Simulation summary

Compound	Symmetry	System	Functional	Remark	Highest phonon wavenumber at q = 0 (without LO–TO splitting) [cm-1]	observed
AgCu4NiSn2	No. 160	-	PET-OMat-S (machine-learned potential)	without LO-TO splitting	193	-
Ag2Si2Sr	No. 139	biaxially strained by +2% in the (001) plane	GGA-PBEsol	without LO-TO splitting	393	-
Au2Pb	No. 227	(001) plane strained biaxially by +2%, remaining dimensions unchanged	EAM (force field)	without LO-TO splitting	110	-
ordered W0.5Mo0.5	No. 65	biaxially strained by +4.5% in the (010) plane	DFT-LDA	without LO-TO splitting	224	-
BCT-zinc(II) oxide	-	-	DFT-LDA	without LO-TO splitting	621	ZnO (P63mc): highest zone-centre phonon 552 cm⁻¹ (the silent B1 mode, at 10 K, by inelastic neutron scattering, on a single crystal)
Sb2Te3 (antimony tritelluride)	No. 166	biaxially strained by +1% in the (0001) plane	PET-OMat-S+D3(BJ) (machine-learned potential)	without LO-TO splitting	156	unstrained Sb2Te3 (rhombohedral, R-3m): highest zone-centre phonon 165 cm⁻¹ (Raman spectroscopy)
In3Ni	No. 194	-	PET-OMat-S (machine-learned potential)	doubtful: it relaxed to a cell whose proportions differ from the given one's by over 8%; without LO-TO splitting	185	-
Al2Ru	No. 225	-	GGA-PBE	without LO-TO splitting	314	-
zinc-blende germanium carbide	No. 216	+3.6% axial strain along [111] at fixed cross-section	GFN1-xTB (tight binding)	without LO-TO splitting	583	-
half-Heusler HfPtSn	-	-	GGA-PBE	without LO-TO splitting	165	-
B3InP4	No. 115	-	MACE-MPA-0 (machine-learned potential)	without LO-TO splitting	525	-
MgOsO3	R-3	-	MACE-MPA-0 (machine-learned potential)	without LO-TO splitting	633	-
LiNbO3-type magnesium metasilicate	-	uniaxial [0001] strain of -3%	GGA-PBE	without LO-TO splitting	834	unstrained MgSiO3 (R-3): highest zone-centre phonon 802 cm⁻¹ (powder, 293 K, Raman spectroscopy)
NiAgCuIn	Pmmm	-	SevenNet-0 (machine-learned potential)	without LO-TO splitting	196	-
Bi2InGaO6	P-6m2	-	MACE-MPA-0 (machine-learned potential)	without LO-TO splitting	594	-
GeO8SiZn4	No. 82	-	MACE-MPA-0 (machine-learned potential)	without LO-TO splitting	836	-
Al2O5Sn	No. 63	-	rigid-ion Morse (force field)	without LO-TO splitting	930	-
ZrN	P63/mmc	-3% biaxial strain in the (0001) plane	r2SCAN meta-GGA	without LO-TO splitting	624	-
AsGaInN	No. 156	-	PET-MAD-S 1.6 (machine-learned potential)	without LO-TO splitting	504	-
SiGe5	I-4m2	-	r2SCAN meta-GGA	without LO-TO splitting	403	-
LiTe2Y	No. 166	-	DFT-LDA	without LO-TO splitting	238	-
ordered Cd0.5Hg0.5I2	No. 115	-	DFT-LDA	without LO-TO splitting	170	-
C40 chromium disilicide	-	-	DFT-LDA	without LO-TO splitting	488	highest zone-centre phonon 456 cm⁻¹ (single crystal, 295 K, circularly polarised Raman)
ordered W0.5Mo0.5N	No. 156	-	PET-OMat-S (machine-learned potential)	without LO-TO splitting	621	-
half-Heusler NiSbZn	-	-	GGA-PBEsol	without LO-TO splitting	211	-
AgBrClNa	No. 160	biaxially strained by +1.5% in the (0001) plane	GGA-PBEsol	without LO-TO splitting	163	-
AgAuCl6CsRb	No. 216	-	MACE-MPA-0 (machine-learned potential)	without LO-TO splitting	241	-
beta-indium(II) selenide	No. 194	biaxially strained by -0.8% in the (0001) plane	PBE+D3(BJ)	without LO-TO splitting	226	unstrained InSe (P63/mmc): highest zone-centre phonon 227 cm⁻¹ (micro-Raman at room temperature)
CuPt-ordered In0.5Al0.5P	No. 160	-	GGA-PBE	without LO-TO splitting	408	-
zinc-blende GaAs	F-43m	-1.5% biaxial strain in the (001) plane	SevenNet-0 (machine-learned potential)	without LO-TO splitting	221	unstrained GaAs (F-43m): highest zone-centre phonon 268.2 cm⁻¹ (far-infrared ellipsometry)
AuPdSb4Sn4	No. 21	-	MACE-MPA-0 (machine-learned potential)	without LO-TO splitting	118	-
ordered PtGe0.5Si0.5	No. 26	-	MACE-MPA-0 (machine-learned potential)	without LO-TO splitting	348	-